{"formula": "zinc-blende Si0.5Ge0.5", "case": "biaxial ε_∥ = +2.4%, (110) plane", "xc": "GW (G₀W₀@PBE)", "computed band gap [eV]": 0.86, "observed": "Si0.5Ge0.5 (alloy, amorphous): optical gap = 1.45 eV (film, hydrogenated a-Si,Ge:H, about 50 at.% Ge, glow discharge, Tauc plot)"}
{"formula": "trigonal ordered CdS0.5Se0.5", "sg": "P3m1", "case": "pressure: 2 GPa", "xc": "SevenNet-l3i5 (machine-learned potential)", "lowest optical phonon at the zone centre (negative if imaginary) [cm⁻¹]": 34.17}
{"formula": "AuCu3-type YIn3", "sg": "Pm-3m", "xc": "r²SCAN", "density [g/cm³]": 7.302, "mean distance to the nearest neighbour [Å]": 3.266, "lattice constant a [Å]": 4.619, "mean distance from the In site to its 12 nearest neighbours [Å]": 3.266, "observed": "a = 4.6 Å (diffraction)"}
{"formula": "PbZrO3", "sg": "P4mm", "xc": "PBE", "remark": "doubtful", "mean distance to the nearest neighbour [Å]": 2.141, "mean distance from the Zr site to its 6 nearest neighbours [Å]": 2.121}
{"formula": "rhombohedral AuSbTe2", "sg": "R3m", "case": "biaxial ε_∥ = -1.5%, (0001) plane", "xc": "r²SCAN", "computed band gap [eV]": 0.00}
{"formula": "monoclinic ordered WGe0.5Si1.5", "sg": "Pm", "case": "uniaxially strained by -1.5% along [001]", "xc": "PBEsol", "volume [Å³ per atom]": 13.6}
{"formula": "tetragonal CsScBr2Cl", "sg": "P4/mmm", "case": "biaxial ε_∥ = +1.5%, (110) plane", "xc": "PBE", "density of states within about 0.2 eV of the Fermi level [states/eV per atom]": 0.555}
{"formula": "cubic tungsten disilicide (WSi2)", "sg": "Fm-3m", "xc": "PBEsol", "formation energy [eV per atom]": 0.48, "observed": "WSi2 (tetragonal, I4/mmm): formation enthalpy = -22.4 kcal/mol, or -0.324 eV/atom"}
{"formula": "orthorhombic Al3PAsSb", "sg": "Imm2", "xc": "B3LYP", "computed band gap [eV]": 2.33}
{"formula": "AuAlPt2F12", "sg": "P-1", "xc": "r²SCAN", "formation energy [eV per atom]": -1.94}
{"formula": "TiSi2O6", "sg": "C2", "case": "on the lattice of SnSi2O6", "xc": "PBEsol", "mean distance to the nearest neighbour [Å]": 1.642, "mean distance from the Ti site to its 4 nearest neighbours [Å]": 1.802}
{"formula": "rhombohedral Lu3GaO6", "sg": "R3", "xc": "r²SCAN", "computed smallest direct gap [eV]": 4.718}
{"formula": "rhombohedral LaBiAl2O6", "sg": "R32", "case": "biaxial ε_∥ = -1%, (0001) plane", "xc": "r²SCAN+D3(BJ)-ATM", "volume [Å³ per atom]": 10.6}
{"formula": "diamond (carbon)", "xc": "HSE06", "computed band gap [eV]": 5.36, "observed": "band gap = 5.33 eV (diamond, indirect)"}
{"formula": "cubic PTO", "xc": "r²SCAN", "computed band gap [eV]": 1.94}
{"formula": "brucite MgH2O2", "sg": "P-3m1", "xc": "revTPSS", "hole mass (harmonic mean over directions) [m_e]": 1.239}
{"formula": "CuCdZn2O4", "sg": "Amm2", "xc": "PET-OMat-S (machine-learned potential)", "shear modulus (Hill average) [GPa]": 18.99, "Young's modulus (Hill average) [GPa]": 53.57, "Poisson's ratio (Hill average)": 0.411, "longitudinal speed of sound in a polycrystal [km/s]": 4.781, "transverse speed of sound in a polycrystal [km/s]": 1.859, "elastic Debye temperature [K]": 260.3}
{"formula": "titanium trifluoride (TiF3)", "case": "atomically thin sheet, +2% equibiaxial in-plane strain", "xc": "MACE-MPA-0 (machine-learned potential)", "energy relative to the unstrained cell [meV/atom]": 1.309, "mean in-plane stress, positive in tension [N/m]": 0.403}
{"formula": "cubic Eu12Fe6Au", "sg": "Im-3", "xc": "PBE+U", "volume [Å³ per atom]": 30.5}
{"formula": "orthorhombic PbZnSeTe", "sg": "Fmmm", "case": "pressure: 2 GPa", "xc": "PBEsol", "density of states within about 0.2 eV of the Fermi level [states/eV per atom]": 0.432}
{"formula": "rhombohedral La2TiInO6", "sg": "R-3", "xc": "PBEsol", "density [g/cm³]": 6.842, "mean distance to the nearest neighbour [Å]": 2.100, "lattice constant a [Å]": 5.807, "lattice constant c [Å]": 13.38, "mean distance from the In site to its 6 nearest neighbours [Å]": 2.153}
{"formula": "rhombohedral indium monoselenide", "case": "uniaxially strained by -1% along [0001]", "xc": "LDA", "remark": "without LO-TO splitting", "highest zone-center phonon [cm⁻¹]": 230, "observed": "unstrained InSe (γ (3R), R3m): highest zone-centre phonon = 225 cm⁻¹ (single crystal, A1 nonpolar mode, Raman scattering)"}
{"formula": "WMoCo6", "sg": "P-6m2", "case": "+1% uniaxial strain along [11-20]", "xc": "PBE", "mean transverse strain [%]": -0.261}
{"formula": "AlSb", "sg": "F-43m", "case": "on the lattice of GaSb", "xc": "r²SCAN", "shear modulus (Hill average) [GPa]": 32.64, "Young's modulus (Hill average) [GPa]": 83.34, "elastic constant C11 [GPa]": 92.12, "elastic constant C12 [GPa]": 47.12, "elastic constant C44 [GPa]": 41.89, "observed": "unstrained AlSb (F-43m): shear modulus = 31.9 GPa, Young's modulus = 83 GPa (polycrystal, 298 K), C44 = 40.76 GPa (single crystal, 298 K); unstrained AlSb (cubic ZnS structure, F-43m): C12 = 44.3 GPa; unstrained AlSb (zinc blende, F-43m): C11 = 87.69 GPa (300 K)"}
{"formula": "zinc-blende boron phosphide", "sg": "F-43m", "xc": "r²SCAN+D3(BJ)", "computed band gap [eV]": 1.40, "observed": "band gap = 2.0 eV (adamantine, 300 K)"}
{"formula": "Fe13Sn3", "sg": "Pm-3m", "case": "at 10 GPa", "xc": "PBE", "magnetic moment [μB per atom]": 1.67}
{"formula": "cubic MnV", "sg": "Pm-3m", "xc": "PBEsol", "volume [Å³ per atom]": 11.4, "observed": "volume = 12.19 Å³/atom (diffraction)"}
{"formula": "rhombohedral ordered Cd0.5Zn0.5S", "sg": "R3m", "xc": "PBEsol", "remark": "without LO-TO splitting", "highest zone-center phonon [cm⁻¹]": 324}
{"formula": "monoclinic copper antimony disulfide (CuSbS2)", "sg": "C2/c", "xc": "PBE", "formation energy [eV per atom]": -0.22, "observed": "CuSbS2 (Pnma): formation enthalpy = -126.9 kJ/mol (powder, 298 K, EMF with a Cu+ solid electrolyte)"}
{"formula": "trigonal GaAl2Sb3", "sg": "P3m1", "case": "pressure: 1 GPa", "xc": "PBEsol", "change in volume [%]": -1.779}
{"formula": "trigonal barium antimonate (BaSb2O6)", "sg": "P-31m", "case": "biaxial ε_∥ = -1.2%, (11-20) plane", "xc": "PET-MAD-S 1.6 (machine-learned potential)", "volume [Å³ per atom]": 15.7, "observed": "unstrained BaSb2O6 (P-31m): volume = 15.59 Å³/atom (294 K, diffraction)"}
{"formula": "LaPbAlNbO6", "sg": "F-43m", "xc": "r²SCAN", "volume [Å³ per atom]": 12.1}